Calculated properties

Calculations on La2Mn2O3Te2 (space group I4/mmm) (-2.4% biaxial strain in the (100) plane) with Hartree-Fock yield a strain energy of 10.52 meV per atom and a mean in-plane stress σ∥ (positive = tensile) of -3.217 GPa.

With GGA-PBEsol, we obtain for Nb2VRh (space group P4/mmm) (+4.5% biaxial strain in the (001) plane, other dimensions held) a DOS within ~0.2 eV of EF of 0.982 states/eV per atom, an average Fermi velocity of 2.890 10⁵ m/s, a strain energy of 84.24 meV per atom and a mean in-plane stress σ∥ (positive = tensile) of 17.59 GPa.

Calculations on L10 VPt ((001) biaxial strain, ε = -2%) with MEAM (force field) yield a strain energy of 19.83 meV per atom and a mean in-plane stress σ∥ (positive = tensile) of -9.450 GPa.

Calculations on gamma-Sr2GeSe4 with GGA-PBEsol yield a heat of formation of -1.31 eV per atom.

Calculations on wolframite-type ScTaO4 (space group P2/c) (+2% uniaxial strain along [100]) with r²SCAN (remark: without LO-TO splitting) yield a highest phonon wavenumber at q = 0 (without LO–TO splitting) of 823 cm^-1.

Calculations on monoclinic Hf2GePtS8 (space group C2/m, no. 12) with HSE06 yield a crystal density of 5.658 g cm⁻³, a mean nearest-neighbor separation of 2.428 Å, a cell length a of 12.21 Å, a cell length b of 7.276 Å, a lattice parameter c of 7.011 Å and a ∠(a, c) of the conventional cell of 123.8 °.

With PET-OMAD-S (machine-learned potential), we obtain for AlSe (space group C2/m) (remark: doubtful: it includes the strain energy of another functional's geometry) a heat of formation of -0.62 eV per atom.

Calculations on spinel CdAl2O4 (space group Fd-3m) with r²SCAN+D3(BJ) yield a static εr of 9.0.

Calculations on tetragonal YTiS (space group P4/nmm, no. 129) with MACE-MPA-0 (machine-learned potential) yield a Voigt–Reuss–Hill shear modulus of 48.13 GPa, a VRH-averaged elastic modulus E of 120.7 GPa, a C11 of 139.9 GPa, a C12 of 93.19 GPa, a C13 of 38.18 GPa and a C33 of 127.9 GPa.

Calculations on monoclinic RaS2 (space group C2/c, no. 15) with AM05 yield a calculated Eg of 1.72 eV.

With GGA-PBEsol, we obtain for Cd3In2GaP3Se3 (space group Cm) (-0.8% biaxial strain in the (010) plane) a softest optical mode frequency at q = 0 (negative if unstable) of 41.75 cm^-1.

Calculations on tetragonal CoPt4 (space group I4/m, no. 87) with OFR2 yield a cell volume per atom of 14.4 A^3/atom.

With GGA-PBEsol, we obtain for rhombohedral LaNiO3 (remark: doubtful) a heat of formation of -2.25 eV per atom.

In the lab, CuAlO2 (R-3m) shows a volume of 10.04 Å³/atom (diffraction). Calculations on delafossite CuAlO2 (space group R-3m) with HSE06 yield a cell volume per atom of 10.0 A^3/atom.

Calculations on rhombohedral LaPdGaSn (space group R3m, no. 160) with GGA-PBEsol yield a room-temperature resistivity of 32.3 uOhm cm.

With HSE06, we obtain for orthorhombic Zr2Pb2CGe3 (space group Pmm2, no. 25) (remark: without LO-TO splitting) a highest phonon wavenumber at q = 0 (without LO–TO splitting) of 581 cm^-1.